Simulation summary

crystal; space group; case; theory; remark; result; experiment
HfGeSiN4; Cm; +1.2% biaxial strain in the (001) plane; PBE; -; calculated band gap 1.5 eV; -
ScAlO3; R3c; -; MACE-MPA-0 (machine-learned potential); without LO-TO splitting; highest zone-center phonon 694 cm⁻¹; -
Mn3S2Te; P3m1; in the Cd3S2Te lattice; optB86b-vdW; -; magnetic moment 2.5 μB per atom; -
Co3Cu3Cd2N2; P-4m2; -; r2SCAN; doubtful; volume 12 Å³ per atom; -
LiSbTe2; R-3m; -; r2SCAN; doubtful; electron effective mass 0.18 electron masses; -
CdZnS2; P3m1; in the CdZnSe2 lattice; Stillinger-Weber (force field); -; lowest optical phonon at the zone centre (negative if imaginary) 97.24 cm⁻¹; -
Sc2V2GeSi; P4mm; -; PBEsol; -; "density of states within about 0.2 eV of the Fermi level 0.974 states/eV per atom; spin polarisation near the Fermi level 3.14 %; largest spin moment on one atom 0.173 μB"; -
In8TeSSe6; R3m; -3% biaxial strain in the (0001) plane, other dimensions held; PBE+D3(BJ); -; electron effective mass 0.10 electron masses; -
TaWSe4; P-6m2; uniaxial [11-20] strain of +1.5%; rev-vdW-DF2; -; density of states within about 0.2 eV of the Fermi level 0.419 states/eV per atom; -
hcp Ir; -; -; PBEsol; -; "density of states within about 0.2 eV of the Fermi level 1.154 states/eV per atom; mean Fermi velocity 5.381 10⁵ m/s"; -
Ga2InP3; P3m1; under biaxial strain of -1.5% in the (0001) plane; optB88-vdW; -; hole mass (harmonic mean over directions) 0.208 m_e; -
Pb4SSe2Te; Pm; -; SCAN; doubtful: it includes the strain energy of another functional's geometry; formation energy -0.5 eV per atom; -
Ga3AlP2As2; Amm2; uniaxial [010] strain of -2.4%; GFN1-xTB (tight binding); -; volume 22 Å³ per atom; -
SiGe; I-4m2; -; PBEsol; -; volume 21 Å³ per atom; -
ScAlN2; P4/mmm; under biaxial strain of +0.8% in the (100) plane; r2SCAN+D3(BJ); -; calculated band gap 1.1 eV; -
Sn2GePb; Pmm2; -; PBEsol; -; density of states within about 0.2 eV of the Fermi level 0.146 states/eV per atom; -
alpha-AgF2; Pbca; -; rVV10; -; "lattice constant a 5.283 Å; lattice constant b 5.690 Å; lattice constant c 5.682 Å; density 5.672 g/cm³; mean distance to the nearest neighbour 2.128 Å"; a = 5.568, b = 5.831, c = 5.101 Å (orthorhombic Pbca, single crystal, single-crystal X-ray diffraction, on the paper's own axes), density 5.942 g/cm³ (293 K)
TiO2; P3_221; -; PBE; -; "density 2.208 g/cm³; mean distance to the nearest neighbour 1.817 Å; lattice constant a 5.743 Å; lattice constant c 6.310 Å; mean distance from the Ti site to its 4 nearest neighbours 1.818 Å"; TiO2 (phase not stated): density 4.25 g/cm³ (theoretical density)
Se; P3_121; under biaxial strain of +2% in the (0001) plane; PBE+D3(BJ); -; "energy relative to the unstrained cell 1.520 meV/atom; mean in-plane stress, positive in tension 0.535 GPa"; -
cubic Cs2ZrI6; -; under biaxial strain of +0.8% in the (001) plane; PBEsol; -; "energy relative to the unstrained cell 0.242 meV/atom; mean in-plane stress, positive in tension 0.118 GPa"; -
Y2TaNbO8; C2; under biaxial strain of -1.5% in the (100) plane; PBEsol; -; "lattice constant a 6.945 Å; lattice constant b 10.74 Å; lattice constant c 4.971 Å; density 6.775 g/cm³; mean distance to the nearest neighbour 1.957 Å; shortest distance from O to its first shell of neighbours 1.847 Å"; -
Sc4InN5; Immm; uniaxial [001] strain of -1.2%; PET-MAD-S 1.6 (machine-learned potential); -; "energy relative to the unstrained cell 1.812 meV/atom; uniaxial stress, positive in tension -4.293 GPa"; -
Cs2HgSe; Fm-3m; -; PBE+D3(BJ); -; calculated smallest direct gap 1.924 eV; -
hexagonal LiO; P63/mmc; +1.5% biaxial strain in the (0001) plane; PBEsol; -; "lowest optical phonon at the zone centre (negative if imaginary) 132.5 cm⁻¹; mean electronic relative permittivity 3.195; long-wavelength refractive index (mean over directions) 1.787; birefringence (extraordinary less ordinary index) 0.322"; -
Zr6AlSiC4; P-6m2; -; PBEsol; -; density of states within about 0.4 eV of the Fermi level 0.287 states/eV per atom; -
Co2Ag2AlSb; P3m1; -; LDA; doubtful: it includes the strain energy of another functional's geometry; formation energy 0.2 eV per atom; -
hcp Pt; P63/mmc; -; WC+SOC; -; "density of states within about 0.2 eV of the Fermi level 1.612 states/eV per atom; mean Fermi velocity 3.589 10⁵ m/s"; -
MgLa2O4; I4/mmm; ε_biax = +1.6% in the (001) plane, all other strains zero; PBEsol; -; electron effective mass 0.56 electron masses; -
InGaZnO4; R3m; uniaxial [0001] strain of -3.6%; PET-OMAD-S+D3(BJ) (machine-learned potential); -; volume 11 Å³ per atom; -
Pb2MgSe2Te; Immm; -; r2SCAN; -; "density 7.100 g/cm³; mean distance to the nearest neighbour 2.957 Å; lattice constant a 4.269 Å; lattice constant b 6.109 Å; lattice constant c 12.99 Å; mean distance from the Mg site to its 6 nearest neighbours 2.910 Å"; -
Ga4N3As; Pmm2; -; PET-OMAD-S (machine-learned potential); -; formation energy -0.3 eV per atom; -
SnO2; P6_222; in the TiO2 lattice; r2SCANh; -; calculated smallest direct gap 3.800 eV; unstrained SnO2 (rutile, P42/mnm): band gap 3.62 eV (298 K)